Crystal  Space group  Theory  Result  experiment
CsGdZnTe₃  Cmcm  PBE+D3  volume 35.4 Å³/atom  volume = 35.98 Å³/atom (153 K, diffraction)
BaEr₂ZnO₅  Pnma  revPBE+D3  electronic permittivity 4.50  -